Simulation summary

When Ir2Sb (No. 225) is calculated with MACE-MPA-0 (machine-learned potential), the longitudinal speed of sound in a polycrystal is 4.080 km/s, the transverse speed of sound in a polycrystal is 1.900 km/s and the elastic Debye temperature is 241.6 K.
When PbTaO3 (No. 221) (at 20 GPa) is calculated with CHGNet 0.3.0 (machine-learned potential), the longitudinal speed of sound in a polycrystal is 4.846 km/s, the transverse speed of sound in a polycrystal is 1.796 km/s and the elastic Debye temperature is 262.1 K.
When NiCu3 (No. 221) is calculated with PET-OMAD-S (machine-learned potential), the longitudinal speed of sound in a polycrystal is 5.078 km/s, the transverse speed of sound in a polycrystal is 2.474 km/s and the elastic Debye temperature is 371.9 K.
When NaSn3 (No. 221) (on the lattice of NaPb3) is calculated with MACE-MPA-0 (machine-learned potential), the longitudinal speed of sound in a polycrystal is 2.487 km/s, the transverse speed of sound in a polycrystal is 1.289 km/s and the elastic Debye temperature is 138.5 K.
When C15 ZrZn2 is calculated with MACE-MPA-0 (machine-learned potential), the longitudinal speed of sound in a polycrystal is 4.728 km/s, the transverse speed of sound in a polycrystal is 2.629 km/s and the elastic Debye temperature is 341.1 K. As measured, ZrZn2 (Fd-3m) has a Debye temperature of 327 K (cubic Laves, MgCu2 type, calorimetric, low-temperature heat capacity).
When TiNbRu2 (No. 225) is calculated with PET-OMAD-S (machine-learned potential), the longitudinal speed of sound in a polycrystal is 5.773 km/s, the transverse speed of sound in a polycrystal is 2.726 km/s and the elastic Debye temperature is 371.6 K.
We ran GGA-PBEsol on rock-salt PbTe (No. 225) and found that its longitudinal speed of sound in a polycrystal is 3.133 km/s, its transverse speed of sound in a polycrystal is 1.818 km/s and its elastic Debye temperature is 186.9 K. Measurements on it find a longitudinal speed of sound of 2910 m/s, or 2.91 km/s (300 K, ultrasonic pulse-echo), a transverse speed of sound of 1610 m/s, or 1.61 km/s (rock-salt, ultrasonic) and a Debye temperature of 125 K (cubic, single crystal).
When VMn2Tl (No. 225) is calculated with MACE-MPA-0 (machine-learned potential), the longitudinal speed of sound in a polycrystal is 4.198 km/s, the transverse speed of sound in a polycrystal is 2.259 km/s and the elastic Debye temperature is 302.7 K.
When TaO (Pm-3m) is calculated with MACE-MPA-0 (machine-learned potential), the longitudinal speed of sound in a polycrystal is 5.263 km/s, the transverse speed of sound in a polycrystal is 2.706 km/s and the elastic Debye temperature is 385.8 K.
We ran SevenNet-l3i5 (machine-learned potential) on Ba2NbRuO6 (No. 225) and found that its longitudinal speed of sound in a polycrystal is 6.219 km/s, its transverse speed of sound in a polycrystal is 3.255 km/s and its elastic Debye temperature is 450.9 K.
When TiNi3 (No. 221) (on the lattice of FeNi3) is calculated with SevenNet-0 (machine-learned potential), the longitudinal speed of sound in a polycrystal is 6.472 km/s, the transverse speed of sound in a polycrystal is 2.991 km/s and the elastic Debye temperature is 450.5 K.
When body-centered cubic Ta is calculated with SevenNet-0 (machine-learned potential), the longitudinal speed of sound in a polycrystal is 3.598 km/s, the transverse speed of sound in a polycrystal is 0.811 km/s and the elastic Debye temperature is 104.7 K. Experimentally, Ta (Im-3m) has a longitudinal speed of sound of 4159 m/s, or 4.159 km/s (293 K), a transverse speed of sound of 2.039 km/s (300 K, Hill average of single-crystal elastic constants) and a Debye temperature of 240 K (calorimetric, limit at 0 K).
We ran PET-OMat-S (machine-learned potential) on B2 AuMn (Pm-3m) (remark: not the ground state) and found that its longitudinal speed of sound in a polycrystal is 3.346 km/s, its transverse speed of sound in a polycrystal is 1.480 km/s and its elastic Debye temperature is 195.1 K.
When rock-salt SnS (Fm-3m) is calculated with DFT-LDA, the longitudinal speed of sound in a polycrystal is 4.543 km/s, the transverse speed of sound in a polycrystal is 2.534 km/s and the elastic Debye temperature is 295.6 K. Measurements on SnS (Pnma) find a longitudinal speed of sound of 3715 m/s, or 3.715 km/s (ultrasonic pulse echo) and a transverse speed of sound of 1701 m/s (ultrasonic pulse echo). Measurements on SnS (orthorhombic layer, Pnma) find a Debye temperature of 300 K (calorimetric, three-dimensional Debye fit over narrow temperature range).
When Si3N4 (Fd-3m) (on the lattice of Ge3N4) is calculated with PET-MAD-S 1.6+D3(BJ) (machine-learned potential), the longitudinal speed of sound in a polycrystal is 10.34 km/s, the transverse speed of sound in a polycrystal is 7.085 km/s and the elastic Debye temperature is 1074 K. As measured, unstrained Si3N4 (phase not stated) has a longitudinal speed of sound of 11290 m/s (ceramic, hot isostatically pressed, acoustic microscopy pulse echo), a transverse speed of sound of 6000 m/s (ceramic) and a Debye temperature of 1248 K.
We ran PET-OMAD-S (machine-learned potential) on LuIn3 (Pm-3m) (on the lattice of LaIn3) and found that its longitudinal speed of sound in a polycrystal is 2.514 km/s, its transverse speed of sound in a polycrystal is 1.233 km/s and its elastic Debye temperature is 139.2 K. Experiment gives unstrained LuIn3 (Pm-3m) a Debye temperature of 151 K (single crystal, Grüneisen-Bloch fit to resistivity).
When Cu (Fm-3m) is calculated with GFN1-xTB (tight binding), the longitudinal speed of sound in a polycrystal is 3.623 km/s, the transverse speed of sound in a polycrystal is 1.635 km/s and the elastic Debye temperature is 227.9 K. In experiments on it, the longitudinal speed of sound is 4760 m/s (298 K, annealed), the transverse speed of sound is 2270 m/s (298 K, rolled) and the Debye temperature is 343 K (calorimetric, low temperature).
When Sr2TiMnO6 (Fm-3m) is calculated with SevenNet-0 (machine-learned potential) (remark: not the ground state), the longitudinal speed of sound in a polycrystal is 6.741 km/s, the transverse speed of sound in a polycrystal is 3.937 km/s and the elastic Debye temperature is 570.9 K.
We ran GFN1-xTB (tight binding) on B4N3P (Cm) and found that its longitudinal speed of sound in a polycrystal is 13.58 km/s, its transverse speed of sound in a polycrystal is 8.488 km/s and its elastic Debye temperature is 1427 K.
When SC16 GaAs (Pa-3) is calculated with GGA-PBEsol, the longitudinal speed of sound in a polycrystal is 4.686 km/s, the transverse speed of sound in a polycrystal is 2.761 km/s and the elastic Debye temperature is 331.2 K. In the lab, GaAs (F-43m) shows a longitudinal speed of sound of 5150 m/s, a transverse speed of sound of 3.35 km/s (300 K) and a Debye temperature of 362 K (273.2 K, calorimetric).
We ran MACE-MPA-0 (machine-learned potential) on Hf3VN4 (No. 221) and found that its longitudinal speed of sound in a polycrystal is 6.094 km/s, its transverse speed of sound in a polycrystal is 3.323 km/s and its elastic Debye temperature is 494.0 K.
We ran GFN1-xTB (tight binding) on Ga2Al2SbPAs2 (Ama2) and found that its longitudinal speed of sound in a polycrystal is 4.739 km/s, its transverse speed of sound in a polycrystal is 2.423 km/s and its elastic Debye temperature is 282.3 K.
We ran SCC-DFTB (tight binding) on hexagonal diamond Si (No. 194) and found that its longitudinal speed of sound in a polycrystal is 8.877 km/s, its transverse speed of sound in a polycrystal is 5.198 km/s and its elastic Debye temperature is 628.3 K. Measurements on Si (cubic, Fd-3m) find a transverse speed of sound of 5.3 km/s. Measurements on Si (diamond structure, Fd-3m) find a longitudinal speed of sound of 8433 m/s. Measurements on Si (diamond-type, Fd-3m) find a Debye temperature of 636 K (calorimetric).
When Mg4TiSnO8 (F-43m) is calculated with MACE-MPA-0 (machine-learned potential), the longitudinal speed of sound in a polycrystal is 7.596 km/s, the transverse speed of sound in a polycrystal is 4.121 km/s and the elastic Debye temperature is 610.8 K.
When L12 Ni3Fe (No. 221) is calculated with EAM (force field), the longitudinal speed of sound in a polycrystal is 5.394 km/s, the transverse speed of sound in a polycrystal is 2.838 km/s and the elastic Debye temperature is 423.6 K. In the lab, Ni3Fe (phase not stated) shows a Debye temperature of 400 K (calorimetric, approximate value, specific heat).
When CsSnI3 (No. 221) (on the lattice of CsSnBr3) is calculated with PBEsol+D3(BJ), the longitudinal speed of sound in a polycrystal is 3.287 km/s, the transverse speed of sound in a polycrystal is 1.552 km/s and the elastic Debye temperature is 155.9 K.
When SrCdHf2O6 (Fm-3m) is calculated with SevenNet-l3i5 (machine-learned potential), the longitudinal speed of sound in a polycrystal is 5.970 km/s, the transverse speed of sound in a polycrystal is 3.257 km/s and the elastic Debye temperature is 448.6 K.
When In4CN3 (No. 221) (on the lattice of Hf4CN3) is calculated with MACE-MPA-0 (machine-learned potential), the longitudinal speed of sound in a polycrystal is 7.430 km/s, the transverse speed of sound in a polycrystal is 3.887 km/s and the elastic Debye temperature is 569.6 K.
When Ba2PbTiO6 (Fm-3m) is calculated with MACE-MPA-0 (machine-learned potential), the longitudinal speed of sound in a polycrystal is 5.662 km/s, the transverse speed of sound in a polycrystal is 3.197 km/s and the elastic Debye temperature is 432.9 K.
When SnGeSi4 (No. 20) is calculated with PET-MAD-S 1.6 (machine-learned potential), the longitudinal speed of sound in a polycrystal is 6.034 km/s, the transverse speed of sound in a polycrystal is 3.482 km/s and the elastic Debye temperature is 406.0 K.
We ran DFT-LDA on SnPb3Te4 (Pm-3m) (remark: doubtful) and found that its longitudinal speed of sound in a polycrystal is 3.348 km/s, its transverse speed of sound in a polycrystal is 1.974 km/s and its elastic Debye temperature is 205.9 K.
When rock-salt KBr (Fm-3m) is calculated with SevenNet-0+D3(BJ) (machine-learned potential), the longitudinal speed of sound in a polycrystal is 3.209 km/s, the transverse speed of sound in a polycrystal is 1.863 km/s and the elastic Debye temperature is 187.9 K. When it is measured, the longitudinal speed of sound is 3.075 km/s (isotropic speed), the transverse speed of sound is 1.696 km/s (rock salt, single crystal, 300 K, Hill average of single-crystal constants, ultrasonic pulse) and the Debye temperature is 173 K (0 K).